Calculated properties

SevenNet-0 (machine-learned potential) gives beryllium sodium fluoride (BeNa2F4) in I-42m, No. 121 a heat of formation of -2.92 eV/atom.
SevenNet-l3i5 (machine-learned potential) predicts that AlInCr2O8 in P-3m1 has a volume per atom of 15.0 Å3/atom.
DFT (r2SCAN) predicts that VNi4S4 in I-42m (on the lattice of HfNi4S4) has an electronic DOS in a window of about ±0.2 eV centered on the Fermi energy of 1.144 states/eV per atom.
Experimentally, CdGeP2 (chalcopyrite, I-42d) has a band gap of 1.8 eV (298 K). hybrid DFT (HSE06) gives cadmium germanium diphosphide (CdGeP2) in P-4m2, No. 115 a calculated band-gap energy of 0.53 eV.
PBEsol+SOC gives the Mg-Sm-Pd-In compound MgSmPd4In2 in R-3m, No. 166 a calculated band-gap energy of 0.00 eV.
As measured, ZrSiO4 (body-centred tetragonal, I41/amd) at ambient pressure has a band gap of 6.5 eV (approximate experimental value). WC gives reidite (zirconium orthosilicate) (external pressure of 16 GPa) a calculated band-gap energy of 4.34 eV.
SevenNet-l3i5 (machine-learned potential) gives B2 RhFe in Pm-3m, No. 221 (lattice fixed to that of RhGa) an elastic tensor component C11 of 164.4 GPa, an elastic tensor component C12 of 176.8 GPa and an elastic tensor component C44 of 83.39 GPa.
QSGW+BSE predicts that lead aluminum zirconium oxide (PbAl2ZrO6) in R32, No. 155 has a lowest direct exciton binding energy of 0.566 eV, a lowest optically allowed excitonic transition energy of 4.435 eV and a refractive index n at 589 nm with electron-hole interaction of 2.256.
DFT (r2SCAN) predicts that PdCo3GeSi3 in R3, No. 146 (external pressure of 20 GPa) has an a-axis length of 6.208 Å, a c-axis length of 7.809 Å, a ρ of 8.413 g/cc, a nearest-neighbor distance averaged over all atoms of 2.298 Å, a minimum distance from Pd to its nearest neighbors of 2.371 Å and a distance from Pd to its farthest first-shell neighbor of 2.745 Å.
PET-OMAD-S (machine-learned potential) gives calcium thioaluminate (CaAl2S4) in I422, No. 97 (-0.8% strain applied along the [100] axis) a strain energy Es of 0.205 meV/atom and an applied uniaxial stress (σ > 0 for tension) of -0.373 GPa.
DFT (PBEsol) predicts that the Mg-Ta-Bi compound MgTaBi in P4/nmm, No. 129 has a calculated band-gap energy of 0.00 eV.
PET-OMAD-S+D3(BJ) (machine-learned potential) gives BiPTe3 in R3m, No. 160 a heat of formation of -0.03 eV/atom.
DFT (r2SCAN) predicts that kesterite Cu2ZnSnSe4 in I-4 (+0.75% biaxial strain in the (110) plane) has a strain energy Es of 0.912 meV/atom and a half-trace of the in-plane stress tensor (compression negative) of 0.840 GPa.
hybrid DFT (HSE06) predicts that scandium hafnium antimonide (ScHfSb) in P4/nmm, No. 129 (remark: doubtful: it includes the strain energy of another functional's geometry) has a heat of formation of -0.77 eV/atom.
SevenNet-l3i5 (machine-learned potential) predicts that Cd4Pd2GaAl in P-6m2 (+2.4% biaxial strain in the (0001) plane) has a strain energy Es of 9.722 meV/atom and a half-trace of the in-plane stress tensor (compression negative) of 3.333 GPa.
In the lab, unstrained Rh (Fm-3m) shows a band gap of 0 eV (a metal, no gap). hybrid DFT (HSE06) predicts that metallic rhodium (Rh) in Fm-3m, No. 225 (+2% strain applied along the [110] axis) has a calculated band-gap energy of 0.00 eV.